DFT results

Task: estimate the r²SCAN+U result for brownmillerite La<sub>2</sub>Co<sub>2</sub>O<sub>5</sub>.
Answer: calculated E<sub>g</sub>^dir 2.49 eV

Task: estimate the r²SCAN+rVV10 result for triclinic indium chromium telluride (In<sub>2</sub>CrTe<sub>6</sub>) (space group P1).
Answer: calculated E<sub>g</sub>^dir 0.63 eV

Task: estimate the HSE06 result for ThTe2 (space group P4/n).
Answer: calculated E<sub>g</sub>^dir 1.23 eV

Task: estimate the HSE06 result for monoclinic SnNbO<sub>3</sub>F (space group P2<sub>1</sub>/c).
Answer: calculated E<sub>g</sub>^dir 2.99 eV, crystal density 5.37 g/cm³ and energy relative to competing phases 17 meV atom⁻¹

Task: estimate the HSE06 result for monoclinic CsLiFeCrV<sub>2</sub>O<sub>9</sub> (space group P2<sub>1</sub>/m).
Answer: calculated E<sub>g</sub>^dir 3.12 eV

Q: What does r²SCANh give for tetragonal lithium gallium telluride (LiGaTe<sub>2</sub>) (space group I-42d)?
A: The calculated E<sub>g</sub>^dir is 1.62 eV, the calculated band gap including spin-orbit coupling is 1.32 eV, the crystal density is 4.49 g/cm³ and the energy relative to competing phases is 69 meV atom⁻¹.
As measured, LiGaTe2 (chalcopyrite, I-42d) has a band gap of 2.31 eV and a band gap of 2.41 eV (single crystal, 298 K).

Task: estimate the r²SCAN+U result for monoclinic barium molybdenum oxide (Ba<sub>3</sub>Mo<sub>2</sub>O<sub>8</sub>) (space group C2).
Answer: calculated E<sub>g</sub>^dir 1.60 eV

Q: What does r²SCAN+U give for orthorhombic indium vanadium oxide (InVO<sub>3</sub>) (space group I2<sub>1</sub>2<sub>1</sub>2<sub>1</sub>)?
A: The calculated E<sub>g</sub>^dir is 1.22 eV.

Q: What does r²SCAN0 give for hexagonal Ca<sub>3</sub>La<sub>3</sub>(BO<sub>3</sub>)<sub>5</sub> (space group P6<sub>3</sub>mc)?
A: The calculated E<sub>g</sub>^dir is 7.71 eV, the crystal density is 4.56 g/cm³ and the energy relative to competing phases is -12 meV atom⁻¹.

Q: What does r2SCAN give for MnS (space group Ibam)?
A: The calculated E<sub>g</sub>^dir is 1.91 eV.

Q: What does HSE06 give for MgReN3 (space group C2/c)?
A: The calculated E<sub>g</sub>^dir is 2.78 eV.

Task: estimate the HSE06 result for orthorhombic vanadium oxide (V<sub>2</sub>O<sub>5</sub>) (space group Pnma).
Answer: calculated E<sub>g</sub>^dir 3.78 eV
Experimentally, V2O5 (Pmmn) has a smallest direct gap of 2.3 eV (powder, diffuse reflectance).